Lattice constant c: calculated and measured

### ScFe4Al8 (I4/mmm)
| source | value | notes |
|---|---|---|
| r2SCAN meta-GGA | 4.969 Å | calculated |
| GGA-PBE | 5 Å | calculated |
| GGA-PBEsol | 4.95 Å | calculated |
| experiment | 4.998 Å | - |
| experiment | 5.008 Å | 8 K |

### Y2Co17 (R-3m)
| source | value | notes |
|---|---|---|
| r2SCAN meta-GGA | 12.1 Å | calculated |
| experiment | 12.19 Å | rhombohedral |
| experiment | 12.192 Å | Th2Zn17 type |

### C14 HfCr2
| source | value | notes |
|---|---|---|
| r2SCAN meta-GGA | 8.057 Å | calculated |
| experiment | 8.237 Å | C14 |
| experiment | 8.226 Å | MgZn2 type (C14) |
| experiment | 8.21 Å | polycrystal, powder X-ray diffraction |

### Ca4IrO6 (R-3c)
| source | value | notes |
|---|---|---|
| r2SCAN meta-GGA | 11.14 Å | calculated |
| experiment | 11.086 Å | rhombohedral K4CdCl6-type, single crystal, hexagonal setting, single-crystal X-ray diffraction |

### TbNi9In2 (P4/mbm)
| source | value | notes |
|---|---|---|
| GGA-PBE | 4.836 Å | calculated |
| experiment | 4.821 Å | YNi9In2 type |

### RbPb2Br5 (I4/mcm)
| source | value | notes |
|---|---|---|
| DFT-LDA | 13.96 Å | calculated |
| PBE0 | 15.24 Å | calculated |
| GGA-PBEsol | 14.61 Å | calculated |
| experiment | 14.5 Å | K3_4 |
| experiment | 14.593 Å | tetragonal (NH4)Pb2Br5 type, 300 K, synchrotron X-ray powder diffraction |

### Ti3Ni4 (R-3)
| source | value | notes |
|---|---|---|
| r2SCAN meta-GGA | 5.01 Å | calculated |
| GGA-PBE | 5.049 Å | calculated |
| experiment | 5.058 Å | 293 K, diffraction |
| experiment | 5.077 Å | diffraction |

### CaGeN2 (I-42d)
| source | value | notes |
|---|---|---|
| GGA-PBEsol | 7.097 Å | calculated |
| experiment | 7.154 Å | chalcopyrite |